Simulation summary

At the isotropic Eliashberg theory in r²SCAN level, Dy2MgSi2 in P4/mbm shows an isotropic Eliashberg T_c (r2SCAN, SOC-corrected where applicable) of 0.0 K.
At the G0W0 with spin-orbit coupling level, AlGeO3 in P-31m shows a computed E_g of 6.18 eV.
According to r2SCAN, Mg3Rh4B2 in Cmmm, #65 has a magnetic moment per atom of 0.00 μB/atom.
According to r²SCAN+rVV10, Ruddlesden-Popper Ba2ZrO4 has a magnetic moment per atom of 0.00 μB/atom.
At the r2SCAN level, a (010) slab of Hg2CdTe2Se in Cmc21, #36 shows a γ_surf of 0.18 J m⁻².
According to Boltzmann equation in r²SCAN, Lu6WO12 in R-3 has a relative coherence contribution to the lattice thermal conductivity at 300 K (BTE, r2SCAN) of 11.07 %, a κ_L,max/κ_L,min at 300 K (r2SCAN, BTE) of 1.31, a worst-direction phonon thermal conductivity k_ph at 300 K (Boltzmann transport, r2SCAN) of 3.83 W m⁻¹ K⁻¹, a mean relative phonon linewidth at 300 K (BTE, r2SCAN) of 2.43 %, a BTE-calculated mean phonon thermal conductivity κ_ph at 300 K using the r²SCAN functional of 4.23 W m⁻¹ K⁻¹ and a mean phonon thermal conductivity κ_ph at 300 K and 20 nm grain size calculated with the r2SCAN functional of 1.93 W m⁻¹ K⁻¹.
According to Meep, on r²SCAN, ScRuGe in P-62m has a polarization extinction ratio (PER) of the wire grid at 365 nm of 37.4 dB and a TM transmittance of the wire-grid polarizer at 365 nm of 65 %.
According to Boltzmann equation in r²SCAN, with O's mass set to 175, Lu2O2(O2) in C2/m, #12 (temperature: 300, mass of: O, mass: 175.0) has a wave-like tunneling fraction of the lattice thermal conductivity at 300 K from the Boltzmann transport equation in r2SCAN with the mass of one element altered of 1.41 %, a relative weight of four-phonon processes in the scattering of heat-conducting phonons at 300 K after changing the mass of one atomic species (r2SCAN Boltzmann transport) of 4.4 %, a κ-weighted median phonon MFP at 300 K with mass substitution on one element (Boltzmann transport, r2SCAN meta-GGA) of 25.6 nm, a κ_L along a at 300 K (BTE, r2SCAN, one element's mass modified) of 9.60 W m⁻¹ K⁻¹, a κ_L along b at 300 K (r2SCAN, phonon BTE, modified mass for one element) of 8.29 W m⁻¹ K⁻¹ and a c-axis lattice thermal conductivity at 300 K from the Boltzmann transport equation in r2SCAN with the atomic mass of one element altered of 9.17 W m⁻¹ K⁻¹.
At the r²SCAN+rVV10 level, tin disulfide (SnS2) in Pa-3, #205 shows a ΔE_f of -0.29 eV per atom. Experimentally, SnS2 (P-3m1) has a formation enthalpy of -153.5 kJ/mol, or -0.5303 eV/atom (298 K).
According to PBEsol, hollandite KRu4O8 (compare: elements) has a PBEsol equilibrium volume of 11.51 Å³/atom, an E_f (PBEsol) of -1.144 eV per atom and a largest atomic magnetic moment calculated with the PBEsol functional of 0.00 μ_B. As measured, it has a volume of 11.72 Å³/atom (diffraction).
At the r²SCAN+rVV10 level, BiTiNbO6 in P1, #1 shows a modulus of rigidity of 61 GPa and a modulus of elasticity in tension of 157 GPa.
At the Boltzmann equation in r²SCAN+rVV10 level, CuBeGaSe3 in I-42d (temperature: 300) shows a BTE-calculated mean phonon thermal conductivity κ_ph at 300 K using the r²SCAN functional of 10.10 W m⁻¹ K⁻¹, a worst-direction phonon thermal conductivity k_ph at 300 K (Boltzmann transport, r2SCAN) of 8.61 W m⁻¹ K⁻¹, a κ_L,max/κ_L,min at 300 K (r2SCAN, BTE) of 1.26, a mean relative phonon linewidth at 300 K (BTE, r2SCAN) of 1.13 % and a relative coherence contribution to the lattice thermal conductivity at 300 K (BTE, r2SCAN) of 1.91 %.
According to r²SCAN+U, Y2MoO5 in Pnma, #62 has a volume per atom of 11.4 Å³/atom.
At the r²SCAN+rVV10 level, the (001) surface of Hg3BeTe4 in I-42m shows an ionisation energy of 5.09 eV.
According to phonons alone in r²SCAN, at 300 K, Zr2N in P42/mnm, #136 has a r2SCAN electron mean free path at 300 K, including any spin-orbit correction of 5.8 nm and a phonon-limited electrical resistivity at 300 K of 27.27 micro-ohm cm.
At the r2SCAN level, BaCaAlF7 in P2/c, #13 shows a magnetic moment per atom of 0.00 μB/atom.
At the r²SCAN+rVV10 level, CuBe2GaTe4 in I-42m, #121 shows a magnetic moment per atom of 0.00 μB/atom.
According to revTPSS, LaFeSi in P4/nmm has a ΔE_f of -0.60 eV per atom.
According to r2SCAN, Zn4TeSe2S in I-42m, #121 has a highest principal lattice thermal conductivity (LTC) at 300 K from an r2SCAN phonon BTE calculation of 12.89 W m⁻¹ K⁻¹.
At the r²SCAN's bands fitted to HSE06's (with spin-orbit coupling) level, Ag2MgGeSe4 in I-4 shows a HSE06 band gap of the underlying bands, including spin–orbit coupling of 1.52 eV.
At the r2SCAN level, a (501) slab of Cu2ZnIn2S5 in C2221, #20 shows a γ_surf of 0.56 J m⁻².
According to r²SCAN+rVV10, TaMo2 in Fd-3m has a volume per atom of 16.8 Å³/atom.
According to Slack's formula on r²SCAN's elastic constants, LiTaTeO6 in R3, #146 has a lattice thermal conductivity at 300 K from the Slack model of 39.1 W m⁻¹ K⁻¹.
At the r2SCAN level, Cs2GeI2Cl4 in I4/mmm, #139 shows a bulk modulus K of 11 GPa.
At the r2SCAN level, Cu2SiTe2S in Imm2 shows a ΔE_f of -0.18 eV per atom.
At the r2SCAN level, SrAlSiN3 in Cc, #9 shows a magnetic moment per atom of 0.00 μB/atom.
At the r2SCAN level, benitoite-type BaSnSi3O9 shows a highest principal lattice thermal conductivity (LTC) at 300 K from an r2SCAN phonon BTE calculation of 4.48 W m⁻¹ K⁻¹.
According to r²SCAN with the coupling to phonons, Sc2RuCd in P4/mmm, #123 has a Sommerfeld coefficient γ (r2SCAN, SOC-corrected where applicable) of 5.94 mJ/(mol K²).
According to the Boltzmann equation for a metal (r²SCAN, scaled by Ziman's formula, with PBEsol's spin-orbit correction), cuprostibite (dicopper antimonide) has a Ziman resistivity ρ_e-ph at T = 77 K (r²SCAN plus SOC correction, if any) of 1.92 micro-ohm cm.
At the r2SCAN level, Ba3CrO6 in Cmc21 (remark: without LO-TO splitting) shows a highest Γ-point phonon frequency of 915 1/cm.
At the HSE06 level, TiGeTe4 in Cmc21 shows a computed E_g of 0.62 eV.
According to linear response in r²SCAN, ZrRh in Cmcm has a dimensionless e-ph coupling constant of 0.25.